Computed values

| formula | space group | case | theory | remark | result | lab value |
|---|---|---|---|---|---|---|
| AgCN | R3m | ε_biax = +0.5% in the (11-20) plane | PET-OMAD-S+D3(BJ) (machine-learned potential) | doubtful: it relaxed to a cell whose proportions differ from the given one's by over 8% | average volume per atom 16 Å^3/atom | - |
| Al5Ni4Pt | P4/m | - | PBEsol | - | a-axis length 6.465 Å; c-axis length 2.932 Å; calculated density 7.654 g/cc; mean distance to the closest neighbouring atom 2.489 Å | - |
| alpha-MnMoO4-type CrO4V | - | - | r2SCAN | - | largest local spin magnetic moment μ_spin 2.780 Bohr magnetons | CrO4V (Cmcm): ordered moment = 2.1 μB (powder, for Cr, 4.2 K, low-resolution neutron diffraction) |
| Hf5S4Se6 | C2/m | - | rev-vdW-DF2 | - | ΔHf -1.5 eV per atom | - |
| CdO4Sn2Zn | Cmmm | - | LDA | - | density of states N(E) averaged over approximately EF ± 0.2 eV 0.107 states/eV per atom | - |
| Ti4TaC5 | I4/m | on the lattice of Zr4TaC5 | PET-OMAD-S (machine-learned potential) | - | GH 100.8 GPa; E_VRH 235.7 GPa; second-order elastic constant C11 234.9 GPa; second-order elastic constant C12 49.99 GPa; second-order elastic constant C13 68.05 GPa; second-order elastic constant C33 227.4 GPa | - |
| V7W5 | Cmmm | keeping the Ta7W5 lattice | PBEsol | - | computed band gap 0.0 eV | - |
| Pr2ZrO2 | I4/mmm | - | PBEsol | doubtful: the cells may be in different spin or electronic states, so their differences needn't come from the stated change | ΔHf -1.9 eV per atom | - |
| AlMn3Ti2 | Cmmm | - | r2SCAN | doubtful | calculated density 5.550 g/cc; mean distance to the closest neighbouring atom 2.612 Å; a-axis length 4.378 Å; b 12.85 Å; c-axis length 3.058 Å; average distance from the Ti site to its 8 nearest neighbors 2.641 Å | - |
| urea (CH4N2O) | - | under an applied pressure of 6 GPa | r²SCAN+D3(BJ) | - | me* 0.74 m_e | - |
| Cu2TaW3 | Cmmm | - | HSE06 | - | density of states N(E) averaged over approximately EF ± 0.2 eV 0.549 states/eV per atom | - |
| Mn2N | Pnnm | ε_biax = -1% in the (001) plane | r2SCAN | - | density of states N(E) averaged over approximately EF ± 0.2 eV 0.391 states/eV per atom; spin polarization near the Fermi level 8.13 %; largest local spin magnetic moment μ_spin 2.632 Bohr magnetons; ΔE vs. the undeformed cell 3.203 meV per atom; average in-plane normal stress (+ tensile, − compressive) -4.917 GPa | unstrained Mn2N (orthorhombic, Pbcn): ordered moment = 1.6 μB (for Mn, 120 K) |
| ClH2I3LaSc | P3m1 | - | rVV10 | - | me* 1.63 m_e | - |
| Ru5Si4Zr | P4/mmm | [001], [100] shear strain component = +1.12% | PBEsol | - | density of states N(E) averaged over approximately EF ± 0.2 eV 0.395 states/eV per atom; ΔE vs. the undeformed cell 0.126 meV per atom; shearing stress (τ) 0.376 GPa | - |
| C5H5ClIAs | P21/m | - | HLE16 | - | computed direct gap Eg,dir 2.700 eV | - |
| Cu2In2S3Te | C2 | at 3 GPa | HSE06 | - | computed band gap 1.3 eV | - |
| Sc3PtGa5 | P-62m | - | PBEsol | - | average volume per atom 17 Å^3/atom | - |
| GaTiZn | P6_3/mmc | - | vdW-DF3-opt2 | doubtful: it includes the strain energy of another functional's geometry | ΔHf -0.4 eV per atom | - |
| Se2Te | P4_12_12 | - | PBEsol | - | median optical transition energy 1.843 eV | - |
| Ru4Ta3Ti | I4/mmm | - | HSE06 | - | ΔHf -0.6 eV per atom | - |
| CsF6KSn | P312 | - | HSE06 | - | ΔHf -2.9 eV per atom | - |
| SnPb2STe2 | Imm2 | - | PBEsol | - | average volume per atom 30 Å^3/atom | - |
| Ag2Se2Tl | I4/mmm | keeping the Cu2TlSe2 lattice | AM05 | - | density of states N(E) averaged over approximately EF ± 0.2 eV 0.547 states/eV per atom | - |
| CoIr5Si3 | I-4m2 | - | r2SCAN | doubtful | average volume per atom 14 Å^3/atom | - |
| CoMn | P3m1 | ε_biax = +1.2% in the (10-10) plane | MEAM (force field) | - | ΔE vs. the undeformed cell 2.605 meV per atom; average in-plane normal stress (+ tensile, − compressive) 2.927 GPa | - |
| famatinite (Cu3S4Sb) | - | +1.6% [110] uniaxial strain | PBEsol | - | average volume per atom 19 Å^3/atom | unstrained Cu3S4Sb (I-42m): volume = 19.49 Å³/atom (diffraction) |
| 2H-LiSe2Ta | P6_3/mmc | - | optB88-vdW | - | ΔHf -1.0 eV per atom | - |
| VH4 | C2/c | on the lattice of SnH4 | rev-vdW-DF2 | - | density of states N(E) averaged over approximately EF ± 0.2 eV 0.990 states/eV per atom; spin polarization near the Fermi level 100 %; largest local spin magnetic moment μ_spin 1.048 Bohr magnetons | - |
| La6PSb3Se2 | C2/m | - | MACE-MPA-0 (machine-learned potential) | - | compression modulus 58 GPa | - |
| CdNiPdSc | P4_2/mmc | - | AM05 | doubtful: it includes the strain energy of another functional's geometry | energy difference ΔE with respect to the F-43m ordered configuration 62.32 meV per atom | - |
| Al2IrMg4Pt | P-6m2 | ε_biax = +2% in the (0001) plane | r²SCAN+rVV10 | - | density of states N(E) averaged over approximately EF ± 0.2 eV 0.487 states/eV per atom | - |
| FeMn4Pt3 | Pmmm | - | PBEsol | - | ΔHf -0.1 eV per atom | - |